First-principles data

* Cu6SnTeSe4S4 [Imm2]: PBEsol electronic density of states near the Fermi level (within about 0.4 eV) 0.374 states/eV per atom
* Mn3GaC [Pm-3m]: HISS electronic density of states near the Fermi level (within about 0.4 eV) 0.129 states/eV per atom, spin polarization ratio near the Fermi energy 62.98 %, maximum atom-resolved spin moment 3.979 μ_B; vs expt.: ordered moment 1.54 μB (powder, for Mn, 150 K, neutron diffraction)
* BaGa2SiIn [Fmm2]: WC electronic density of states near the Fermi level (within about 0.4 eV) 0.255 states/eV per atom
* Hf3TiZn4 [Im-3m]: r²SCAN electronic density of states near the Fermi level (within about 0.4 eV) 0.465 states/eV per atom, highest zone-center phonon frequency of the computed cell 253.0 cm⁻¹
* In7Pb2 [P-31m]: HSE12s+SOC electronic density of states near the Fermi level (within about 0.4 eV) 0.438 states/eV per atom
* Ir4Ru [I4/m]: PBEsol+SOC electronic density of states near the Fermi level (within about 0.4 eV) 0.933 states/eV per atom
* Hf2Ti2SSe7 [P3m1], -1% (0001) biaxial strain: vdW-DF2 electronic density of states near the Fermi level (within about 0.4 eV) 0.284 states/eV per atom, ⟨σ∥⟩ (tension positive) -1.196 GPa
* CaLa2InO [P4/mmm]: r²SCAN electronic density of states near the Fermi level (within about 0.4 eV) 0.541 states/eV per atom